Simulation summary

r2SCAN+rVV10 run on Ni2As2O7 (P-3), (0001) surface finished: VBM depth below vacuum (semi-local functional) = 9.34 eV, electron affinity Eea calculated with a semilocal XC functional = 7.96 eV
r2SCAN meta-GGA run on BaTiO3 (Cmcm) finished: volume per atom = 18.0 A^3/atom; vs measured: BaTiO3 (R3m): volume = 12.83 Å³/atom (diffraction)
r2SCAN meta-GGA run on Dy2Ni2Sn (Immm, orthorhombic) finished: D_calc = 9.52 g/cm^3, formation energy ΔEcp relative to the most competing phases = 15 meV per atom, total density of states (TDOS) at EF = 0.63 per eV per atom
r2SCAN+U+rVV10 run on Cs2Ni5Al2O6(AsO4)2 (P-1, triclinic) finished: D_calc = 5.05 g/cm^3
r2SCAN meta-GGA run on Hf3Ta2C5 (Immm, orthorhombic) finished: bulk modulus K = 284 GPa
r2SCAN meta-GGA run on Sc2Hf2ZrN5(112) surface (I4/mmm, tetragonal) finished: surface energy γ = 1.89 J/m^2
r2SCAN meta-GGA run on ScAlN2 (R-3m) finished: volume per atom = 9.8 A^3/atom
r2SCAN meta-GGA run on ZrO2 (Pca21, orthorhombic) finished: total magnetic moment per atom = 0.00 μB/atom